Calculated properties

| crystal | symmetry | method | result | measured |
|---|---|---|---|---|
| Nb2VSnH | Ama2 | r²SCAN | formation enthalpy -0.24 eV per atom | - |
| B1 Ca1 Co1 | P4/nmm, No. 129 | r2SCAN+rVV10 | total magnetic moment per atom 0.00 Bohr magnetons per atom | - |
| Al3 N1 Zr5 | P6_3/mcm, No. 193 | LDA | V/N 17.5 Å³/atom | - |
| Cr1 Cu1 Se4 Zr1 | P4_122, No. 91 | r²SCAN | total magnetic moment per atom 0.00 Bohr magnetons per atom | - |
| Ni1 O4 Sb2(110) surface | P4_2/mbc, No. 135 | r2SCAN+U | surface energy per unit area 0.35 J/m² | - |
| Pt1 Sc2(102) surface | Pnma, No. 62 | r²SCAN | workfunction 3.02 eV | - |
| Ge4 Lu6 O17 | P2/c, No. 13 | r²SCAN | V/N 13.6 Å³/atom | volume 13.47 Å³/atom (diffraction) |
| Au1 Ba1 O2 | C2/m, No. 12 | HSE | computed Eg (direct) 3.08 eV; density ρ 8.44 g/cm^3; formation energy ΔEcp relative to the most competing phases 45 meV per atom | - |